{"formula": "ZnSe (zinc monoselenide)", "sg": "No. 160", "xc": "r²SCAN", "unit-cell parameter a [Å]": 4.002, "lattice constant c [Å]": 29.52, "crystal density [g cm⁻³]": 5.269, "average distance from each atom to its closest neighbor [Å]": 2.453, "experiment": "ZnSe (F-43m): density = 5.27 g/cm³ (300 K)"}
{"formula": "AlBAs2", "sg": "No. 160", "case": "at p = 5 GPa", "xc": "r²SCAN", "unit-cell parameter a [Å]": 3.628, "lattice constant c [Å]": 36.51, "crystal density [g cm⁻³]": 4.492, "average distance from each atom to its closest neighbor [Å]": 2.169, "distance from aluminum to the closest atom in its first coordination shell [Å]": 2.320, "longest Al bond length in the first coordination shell [Å]": 2.422}
{"formula": "MoP (molybdenum monophosphide)", "sg": "No. 187", "case": "biaxially strained by -3% in the (11-20) plane", "xc": "r²SCAN", "unit-cell parameter a [Å]": 3.186, "lattice constant c [Å]": 3.084, "crystal density [g cm⁻³]": 7.566, "average distance from each atom to its closest neighbor [Å]": 2.404, "distance from phosphorus to the closest atom in its first coordination shell [Å]": 2.404, "longest P bond length in the first coordination shell [Å]": 2.429, "experiment": "unstrained MoP (P-6m2): a = 3.223, c = 3.191 Å (diffraction); unstrained MoP (hexagonal, P-6m2): density = 7.34 g/cm³ (298 K)"}
{"formula": "Al3GaO4", "sg": "No. 1", "case": "ε_[001] = +1.2%, uniaxial", "xc": "r²SCAN", "unit-cell parameter a [Å]": 4.989, "unit cell dimension b [Å]": 4.993, "lattice constant c [Å]": 5.718, "crystal density [g cm⁻³]": 3.001, "average distance from each atom to its closest neighbor [Å]": 1.808, "distance from gallium to the closest atom in its first coordination shell [Å]": 1.938}
{"formula": "SnSi7", "sg": "No. 160", "xc": "GGA-PBEsol", "unit-cell parameter a [Å]": 3.930, "lattice constant c [Å]": 38.72, "crystal density [g cm⁻³]": 3.033, "average distance from each atom to its closest neighbor [Å]": 2.372}
{"formula": "La2Ni2GeAs", "sg": "No. 187", "xc": "r²SCAN", "unit-cell parameter a [Å]": 4.149, "lattice constant c [Å]": 8.418, "crystal density [g cm⁻³]": 7.182, "average distance from each atom to its closest neighbor [Å]": 2.659}
{"formula": "Zr3Ga", "sg": "No. 194", "xc": "r²SCAN", "unit-cell parameter a [Å]": 6.148, "lattice constant c [Å]": 5.047, "crystal density [g cm⁻³]": 6.904, "average distance from each atom to its closest neighbor [Å]": 2.993}
{"formula": "delafossite copper aluminum dioxide", "sg": "No. 166", "case": "biaxially strained by +1% in the (10-10) plane", "xc": "r²SCAN", "unit-cell parameter a [Å]": 2.841, "lattice constant c [Å]": 17.11, "crystal density [g cm⁻³]": 5.065, "average distance from each atom to its closest neighbor [Å]": 1.885, "distance from oxygen to the closest atom in its first coordination shell [Å]": 1.880, "longest O bond length in the first coordination shell [Å]": 1.918, "experiment": "unstrained CuAlO2 (delafossite, R-3m): a = 2.86 Å (X-ray diffraction); unstrained CuAlO2 (rhombohedral, R-3m): density = 5.104 g/cm³ (X-ray)"}
{"formula": "A15 Ta3Au", "xc": "r²SCAN", "unit-cell parameter a [Å]": 5.214, "crystal density [g cm⁻³]": 17.34, "average distance from each atom to its closest neighbor [Å]": 2.684, "experiment": "a = 5.222 Å (Cr3Si type)"}
{"formula": "ZrMo2O8 (zirconium(IV) molybdate)", "sg": "No. 164", "xc": "HSE06+D3", "unit-cell parameter a [Å]": 5.864, "crystal density [g cm⁻³]": 3.777, "average distance from each atom to its closest neighbor [Å]": 1.771, "mean separation ⟨d⟩ between molybdenum and its 4 closest neighbors [Å]": 1.754, "experiment": "ZrMo2O8 (monoclinic, C2/c): density = 4.771 g/cm³ (powder, X-ray density, X-ray diffraction)"}
{"formula": "RbCl2F", "sg": "No. 123", "xc": "r²SCAN", "unit-cell parameter a [Å]": 3.950, "lattice constant c [Å]": 6.913, "crystal density [g cm⁻³]": 2.700, "average distance from each atom to its closest neighbor [Å]": 2.338}
{"formula": "BaSeBr", "sg": "No. 71", "case": "ε_[010] = -1.5%, uniaxial", "xc": "r²SCAN", "unit-cell parameter a [Å]": 4.655, "unit cell dimension b [Å]": 6.094, "lattice constant c [Å]": 15.57, "crystal density [g cm⁻³]": 4.453, "average distance from each atom to its closest neighbor [Å]": 2.994, "distance from selenium to the closest atom in its first coordination shell [Å]": 2.404}
{"formula": "1T-NbSe2", "sg": "P-3m1", "xc": "rVV10", "unit-cell parameter a [Å]": 3.525, "lattice constant c [Å]": 6.327, "crystal density [g cm⁻³]": 6.120, "average distance from each atom to its closest neighbor [Å]": 2.641, "distance from selenium to the closest atom in its first coordination shell [Å]": 2.641, "longest Se bond length in the first coordination shell [Å]": 2.641, "experiment": "a = 3.53, c = 6.29 Å (CdI2 type, listed with 1050 C); NbSe2 (2H, P63/mmc): density = 6.3 g/cm³"}
{"formula": "ThNF (thorium nitride fluoride)", "sg": "No. 166", "case": "biaxially strained by +0.75% in the (0001) plane", "xc": "HSE", "unit-cell parameter a [Å]": 4.027, "lattice constant c [Å]": 20.18, "crystal density [g cm⁻³]": 9.320, "average distance from each atom to its closest neighbor [Å]": 2.430, "distance from fluorine to the closest atom in its first coordination shell [Å]": 2.621, "longest F bond length in the first coordination shell [Å]": 2.915, "experiment": "unstrained ThNF (R-3m): a = 4.009, c = 20.239 Å"}
{"formula": "Ti2SSe3", "sg": "No. 6", "xc": "rVV10", "unit-cell parameter a [Å]": 6.020, "unit cell dimension b [Å]": 3.542, "lattice constant c [Å]": 6.136, "crystal density [g cm⁻³]": 4.629, "average distance from each atom to its closest neighbor [Å]": 2.508, "β (conventional cell) [°]": 90.09}
{"formula": "Y2ScRh3Ni3In3", "sg": "Imm2", "case": "+1% biaxial strain in the (010) plane", "xc": "r²SCAN", "unit-cell parameter a [Å]": 4.659, "unit cell dimension b [Å]": 13.73, "lattice constant c [Å]": 6.444, "crystal density [g cm⁻³]": 8.477, "average distance from each atom to its closest neighbor [Å]": 2.739, "distance from rhodium to the closest atom in its first coordination shell [Å]": 2.680}
{"formula": "Fr4Au4Se3S", "sg": "No. 44", "case": "at p = 3 GPa", "xc": "r²SCAN", "unit-cell parameter a [Å]": 6.962, "unit cell dimension b [Å]": 13.27, "lattice constant c [Å]": 8.548, "crystal density [g cm⁻³]": 8.194, "average distance from each atom to its closest neighbor [Å]": 2.773, "distance from selenium to the closest atom in its first coordination shell [Å]": 2.427}
{"formula": "CaV2O6", "sg": "C2/m", "xc": "GGA-PBEsol", "remark": "doubtful", "unit-cell parameter a [Å]": 10.61, "experiment": "a = 10.063, b = 3.674, c = 7.04 Å (powder, synchrotron X-ray diffraction, on the paper's own axes)"}
{"formula": "Zr2CO", "sg": "R-3m", "case": "-1% uniaxial strain along [0001]", "xc": "r²SCAN", "unit-cell parameter a [Å]": 3.290, "lattice constant c [Å]": 16.13, "crystal density [g cm⁻³]": 6.937, "average distance from each atom to its closest neighbor [Å]": 2.298, "distance from carbon to the closest atom in its first coordination shell [Å]": 2.268, "longest C bond length in the first coordination shell [Å]": 2.268}
{"formula": "Zn2Ga", "sg": "P-3m1", "xc": "r²SCAN", "unit-cell parameter a [Å]": 2.908, "lattice constant c [Å]": 6.313, "crystal density [g cm⁻³]": 7.202, "average distance from each atom to its closest neighbor [Å]": 2.665}
{"formula": "TaNbGe", "sg": "No. 69", "xc": "r²SCAN", "unit-cell parameter a [Å]": 5.280, "unit cell dimension b [Å]": 8.749, "lattice constant c [Å]": 8.773, "crystal density [g cm⁻³]": 11.36, "average distance from each atom to its closest neighbor [Å]": 2.663, "distance from tantalum to the closest atom in its first coordination shell [Å]": 2.673}
{"formula": "face-centered cubic iridium", "case": "biaxially strained by +1.6% in the (111) plane", "xc": "r²SCAN", "unit-cell parameter a [Å]": 3.875, "crystal density [g cm⁻³]": 21.94, "average distance from each atom to its closest neighbor [Å]": 2.718, "distance from iridium to the closest atom in its first coordination shell [Å]": 2.718, "longest Ir bond length in the first coordination shell [Å]": 2.762, "strain perpendicular to the (111) plane [%]": -0.865, "experiment": "unstrained Ir (Fm-3m): a = 3.839 Å (293 K); unstrained Ir (ccp, Fm-3m): density = 22.65 g/cm³ (293 K)"}
{"formula": "InGa3AsSb3", "sg": "Cm", "case": "at 1.5 GPa", "xc": "r²SCAN", "unit-cell parameter a [Å]": 6.223, "unit cell dimension b [Å]": 5.438, "lattice constant c [Å]": 10.79, "crystal density [g cm⁻³]": 6.953, "average distance from each atom to its closest neighbor [Å]": 2.753, "distance from gallium to the closest atom in its first coordination shell [Å]": 2.647}
{"formula": "KLiSe", "sg": "No. 129", "xc": "GGA-PBEsol", "unit-cell parameter a [Å]": 4.458, "lattice constant c [Å]": 7.187, "crystal density [g cm⁻³]": 2.907, "average distance from each atom to its closest neighbor [Å]": 2.851, "distance from selenium to the closest atom in its first coordination shell [Å]": 2.625, "longest Se bond length in the first coordination shell [Å]": 2.625, "experiment": "a = 4.517, c = 7.241 Å (Guinier X-ray powder diffraction)"}